Computed values

Calculations on hexagonal MoVS$_4$ (P$\bar{6}$m2) (+1% uniaxial strain along [1-100]) with DFT-PBEsol yield a magnetization M of 0.1 μB/atom.

Calculations on rhombohedral NaAgClI (R3m) (at 2 GPa) with DFT (LDA) yield a V/N of 23 Å³/atom.

With DFT (r2SCAN), we obtain for monoclinic WVN$_2$ (C2/c) a DOS near E$_F$ (about ±0.4 eV) of 0.457 states/eV per atom.

Calculations on orthorhombic HfZr$_5$N$_6$ (Pmmm) with PET-OMat-S (machine-learned potential) yield an E$_{form}$ of -1.8 eV per atom.

Calculations on orthorhombic WMo$_4$C$_5$ (Amm2) (-0.8% biaxial strain in the (001) plane) with DFT-PBEsol yield a V/N of 10 Å³/atom.

With DFT-PBE, we obtain for tetragonal Zr$_2$Ni (I4/mcm) (at 3 GPa) a DOS near E$_F$ (about ±0.2 eV) of 0.994 states/eV per atom.

In experiments on BN (F-43m) at ambient pressure, the volume is 5.91 Å³/atom (diffraction). Calculations on orthorhombic BN (boron nitride) (Fmm2) (at 3 GPa) with rev-vdW-DF2 yield a V/N of 8 Å³/atom.

With DFT-PBE, we obtain for a two-dimensional (2D) nanosheet of ScSbSeTe$_2$ (+1% uniaxial strain along a shortest lattice vector) a strain energy per atom of 0.514 meV per atom and an in-plane uniaxial stress (+ tensile, − compressive) of 0.587 N/m.

With rev-vdW-DF2, we obtain for SnGeSe2 (Pmc21) (+0.75% biaxial strain in the (001) plane) an electron effective mass of 0.25 m_e.

With PW91, we obtain for rhombohedral ScGa$_2$AlO$_6$ (R3) an electron effective mass of 0.34 m_e.

Calculations on PbAl2ZrO6 (R32) with vdW-DF-C09 yield a hole conductivity effective mass (directional harmonic mean) of 1.260 m_e.

As measured, InAs (F-43m) has a volume of 27.79 Å³/atom (diffraction). Calculations on wurtzite InAs (P63mc) with DFT-PBEsol yield a V/N of 28 Å³/atom.

With HSE06@PBE, we obtain for orthorhombic GeSi$_2$O$_6$ (C222) (-0.5% biaxial strain in the (001) plane) a calculated band-gap energy of 6.6 eV.

Calculations on orthorhombic ZrGe$_2$O$_6$ (C222) with DFT-PBE yield an E$_{form}$ of -2.1 eV per atom.

With DFT-PBE, we obtain for a sheet of VS2 (remark: doubtful) a DOS near E$_F$ (about ±0.2 eV) of 0.671 states/eV per atom and a largest local spin magnetic moment μ$_{spin}$ of 0.293 μ_B.

With DFT-PBEsol, we obtain for trigonal MgCdNF (P3m1) a wavenumber of the lowest-lying optical phonon at the Brillouin zone centre (negative if imaginary) of 65.31 cm-1.

With DFT-PBE, we obtain for monoclinic GeSiN$_2$O (Cm) (+3% uniaxial strain along [010]) a distance from Ge to its farthest first-shell neighbor of 1.864 angstrom and a mean strain normal to the load axis of -0.709 %.

Calculations on a two-dimensional (2D) nanosheet of MoSSe with optB88-vdW (remark: doubtful) yield a VBM depth below vacuum of 5.4 eV.

Calculations on tetragonal CoAgAl$_2$ (P4/mmm) with DFT-PBE (remark: not the ground state) yield a V/N of 14 Å³/atom.

With hybrid DFT (HSE06), we obtain for trigonal GeSi$_2$ (P$\bar{3}$m1) (-2.4% biaxial strain in the (0001) plane) a calculated band-gap energy of 0.7 eV.

Calculations on monoclinic Ge$_3$Si$_3$N$_8$ (Cc) (+2% biaxial strain in the (100) plane, other dimensions held) with PET-OMAD-S (machine-learned potential) yield a strain energy per atom of 12.67 meV per atom and a half-trace of the in-plane stress tensor (compression negative) of 8.566 GPa.

With DFT-PBE, we obtain for monoclinic Hf$_2$ZrSiSe$_8$ (Cm) a calculated band-gap energy of 0.6 eV.

Calculations on tetragonal TiTa$_3$O$_8$ (P4/mmm) with MACE-MPA-0 (machine-learned potential) yield a c$_{44}$ of 16.49 GPa.

Experiment gives unstrained SiO2 (low quartz (α quartz), P3121) a = 4.913, c = 5.405 Å. Experiment gives unstrained SiO2 (α-quartz, P3221) a density of 2.648 g/cm³ (calculated from cell). With DFT-PBEsol, we obtain for α-quartz SiO2 (P3221) (+3.6% biaxial strain in the (0001) plane) a unit cell dimension a of 5.137 angstrom, a unit cell dimension c of 5.431 angstrom, a density ρ of 2.412 g/cc, an average distance from each atom to its closest neighbor of 1.622 angstrom, a shortest bond length from O to its first coordination sphere of 1.622 angstrom and a distance from O to its farthest first-shell neighbor of 1.623 angstrom.

With DFT (r2SCAN), we obtain for rhombohedral CdCoO$_2$ (R$\bar{3}$m) a largest local spin magnetic moment μ$_{spin}$ of 2.590 μ_B.

With rev-vdW-DF2, we obtain for trigonal Mo$_4$S$_5$SeTe$_2$ (P3m1) (at 4 GPa) (remark: doubtful) a DOS near E$_F$ (about ±0.4 eV) of 0.116 states/eV per atom.

Calculations on trigonal PbSi$_2$C$_3$ (P3m1) (at 6 GPa) with DFT-PBEsol yield a V/N of 12 Å³/atom.

Calculations on Ca3CdF8 (Pm-3m) with DFT-PBE yield a calculated lowest direct bandgap of 5.087 eV.

Calculations on TaMo3C4 (Pm-3m) with DFT (r2SCAN) yield a V/N of 11 Å³/atom.

With PBE+U, we obtain for tetragonal Eu$_2$Au$_2$In (P4/mbm) a unit cell dimension a of 8.098 angstrom and a unit cell dimension c of 4.227 angstrom.

Calculations on rhombohedral NiTiCl$_6$ (R3) with revPBE yield a largest local spin magnetic moment μ$_{spin}$ of 1.425 μ_B.

With DFT-PBE, we obtain for Ca2ZnO3 (Immm) (+1.2% biaxial strain in the (001) plane) a strain energy per atom of 2.534 meV per atom and a half-trace of the in-plane stress tensor (compression negative) of 2.794 GPa.